Computed values

| formula | symmetry | system | experiment | theory | remark | result |
|---|---|---|---|---|---|---|
| TiSi | No. 65 | (100) surface plane, 9.1 Å thick film | - | GGA-PBE | - | work function 3.85 eV |
| Ti5Pd3Si8 | No. 6 | nickel replacing palladium (Ni(Pd)) (site 1 of 3), site fraction 1/6 | - | GGA-PBEsol | - | calculated gap between filled and empty levels 0.000 eV |
| HfSn3S8 | R-3m | Bi substituting for S (next to 3 Sn), 1 in 32 | - | HSE | - | calculated widest gap near the Fermi level 0.410 eV; calculated gap between filled and empty levels 0.000 eV; largest spin moment on one atom 0.084 μB |
| SrCaTiSnO6 | No. 47 | - | - | MACE-MPA-0+D3(BJ) (machine-learned potential) | doubtful: the cell and its end members may not have kept one structure | energy of mixing from Sr2TiSnO6 and Ca2TiSnO6 in the P4/mmm structure -1.123 meV/atom |
| AuIn2Sb2 | P2/c | (001) surface, 5.7 Å film | - | r²SCAN | - | work function 3.95 eV |
| W2MoGe2Si4 | No. 42 | - | - | GGA-PBEsol | - | density of states within about 0.2 eV of the Fermi level 0.123 states/eV per atom; shear modulus (Hill average) 181.9 GPa; Young's modulus (Hill average) 425.2 GPa; Poisson's ratio (Hill average) 0.169; longitudinal speed of sound in a polycrystal 6.894 km/s; transverse speed of sound in a polycrystal 4.352 km/s |
| ordered Sc0.5Al0.5N | No. 166 | (10-10) surface plane, 5.3 Å thick film | - | GGA-PBEsol | - | calculated smallest direct gap 0.751 eV |
| VNbN2 | No. 187 | (11-20) surface plane, 7.1 Å thick film | - | GGA-PBEsol | - | surface energy 3.14 J/m2 |
| ZrMoN2 | No. 187 | carbon replacing nitrogen (C(N)), site fraction 1/18 | - | r2SCAN+D3(BJ) | - | density of states within about 0.4 eV of the Fermi level 0.428 states/eV per atom |
| InBPAs | No. 156 | (11-20) surface plane, 7.4 Å thick film | - | GGA-PBEsol | - | mean distance to the nearest neighbour 2.107 Å; distance between the film's outermost nuclei 6.402 Å; shortest distance between two atoms 1.885 Å |
| Ba2NbTiO6 | P4/mmm | neutral Ba vacancy, 30-atom cell, from the pure elements | - | MACE-MPA-0 (machine-learned potential) | - | defect formation energy 2.92 eV |
| WMoSTe3 | P-3m1 | Bi substituting for Te (site 1 of 3), 1 in 18 | - | rev-vdW-DF2 | - | lattice constant a 3.433 Å; lattice constant c 27.51 Å; mean distance from the doped site to its 3 nearest neighbours 2.883 Å; change in volume per atom 0.042 % |
| ordered SrHf0.5Ti0.5O3 | No. 87 | - | - | GGA-PBEsol | - | mean electronic relative permittivity 5.251 |
| epsilon-FeSi | No. 198 | - | smallest direct gap = 0.07 eV (cubic FeSi (B20), single crystal, 7 K, spectroscopic ellipsometry) | HSE | doubtful: the step to a band edge, which was taken from another method's bands, may not hold here | calculated smallest direct gap 1.450 eV |
| CdHgTe2 | Pmc21 | (110) surface, 4.0 Å film | - | r²SCAN | - | ionization energy 5.38 eV |
| SnSi4C3Ge2 | No. 8 | neutral carbon on the germanium site (C(Ge)) (3-fold site), 30-atom cell, chemical potentials of the pure elements | - | PET-OMAD-S (machine-learned potential) | - | defect formation energy -0.52 eV |